Simulation summary

rhombohedral Li4Mn3O8 (No. 166) | PBE+U | net magnetic moment: 0.60 μB/atom
trigonal SnTi2MoS8 (No. 156) | PBE+D3(BJ) | formation energy: -0.97 eV/atom
tetragonal BaSrZr2O6 (No. 123), [001] axis strained uniaxially by +1.6% | DFT (PBEsol) (remark: doubtful) | hole mass (harmonic mean over directions): 1.257 m_e
tetragonal NaSr2SiBr (No. 99) | r2SCAN meta-GGA | density: 2.336 g/cm³ | mean distance to the nearest neighbour: 2.995 Å | lattice constant a: 6.157 Å | lattice constant c: 5.742 Å | mean distance from the Br site to its 4 nearest neighbours: 3.200 Å
LiNbO3-type lithium tantalate, (11-20)-plane biaxial strain: -1.2% | DFT (PBEsol) | volume: 10.3 Å³/atom; vs experimental value: unstrained LiTaO3 (R3c): volume = 10.56 Å³/atom (diffraction)
monoclinic Cd3AlGaSnO8 (No. 8), (010)-plane biaxial strain: +2% | DFT (PBE) | energy relative to the unstrained cell: 6.821 meV/atom | mean in-plane stress, positive in tension: 4.396 GPa
tetragonal Sn2CdZnO4 (No. 123) | DFT-LDA (remark: without LO-TO splitting) | highest zone-center phonon frequency: 290 cm-1
monoclinic HfZrSn2S8 (No. 12), [010] axis strained uniaxially by +0.5% | DFT (PBE) | energy relative to the unstrained cell: 0.099 meV/atom | uniaxial stress, positive in tension: 0.301 GPa
hexagonal B6N5P (No. 187) | GFN1-xTB (tight binding) | elastic constant C44: 2.30 GPa | Poisson's ratio (Hill average): 0.302
orthorhombic MnFe2Co (No. 47) | LDA (VWN) | net magnetic moment: 0.00 μB/atom
orthorhombic SrHgPBr (No. 25) | PBE+D3(BJ) (remark: doubtful) | static dielectric constant: 13.0
tetragonal CoAg3Cu2 (No. 99), under 4.5 GPa | DFT (PBE) | net magnetic moment: 0.25 μB/atom
monoclinic ZrSi2N4 (No. 6), [010] axis strained uniaxially by -2.4% | DFT (PBE) | energy relative to the unstrained cell: 7.330 meV/atom | uniaxial stress, positive in tension: -8.041 GPa
tetragonal NaCoNiF6 (No. 102) | PBE+U | net magnetic moment: 0.22 μB/atom
CdGe2ZnO4 (P4mm), at 3 GPa | rev-vdW-DF2 | lattice constant a: 3.889 Å | lattice constant c: 14.19 Å | density: 5.987 g/cm³ | mean distance to the nearest neighbour: 2.107 Å | mean distance from the Ge site to its 4 nearest neighbours: 2.158 Å
LiTi3O4 (Cmmm), at 5 GPa | r2SCAN meta-GGA | lattice constant a: 5.933 Å | lattice constant b: 8.179 Å | lattice constant c: 2.929 Å | density: 5.013 g/cm³ | mean distance to the nearest neighbour: 2.017 Å | shortest distance from O to its first shell of neighbours: 1.948 Å